Formula  Space group  observed  Theory  Shear modulus [GPa]  Young's modulus [GPa]
O11V2W2  #19  -  r2SCAN+U  51  112
MnO5SrV  #55  -  r2SCAN  55  144
Zr2BeB3  P-6m2  -  r2SCAN  191  439
copper(I) selenide (Cu2Se)  #29  -  r2SCAN+rVV10  20  54
sodium tantalate (NaTaO3)  #161  -  r2SCAN+rVV10  76  195
AgIn2NaO4  #194  -  r2SCAN  38  103
IrOs2Re4  #194  -  r2SCAN  233  585
LiRhSnZr  #216  -  r2SCAN+rVV10  74  189
B1 cerium monosulfide  -  -  r2SCAN  45  112
Zn4Si10O23F2  C2  -  r2SCAN  27  67
Cs2NaSbF6  Fm-3m  -  r2SCAN  20  50
Li6Os8Rh7  #164  -  r2SCAN  84  217
antimony(III) telluride (Sb2Te3)  #62  Sb2Te3 (R-3m): shear modulus = 18 GPa (polycrystal, 300 K, resonant ultrasound), Young's modulus = 45 GPa (polycrystal, 300 K, resonant ultrasound)  r2SCAN+rVV10  10  28
NbCd4  I4/mmm  -  r2SCAN  15  41
Al2Ga2Y  #139  -  r2SCAN  21  58
B2MnTa2  #127  -  r2SCAN  205  485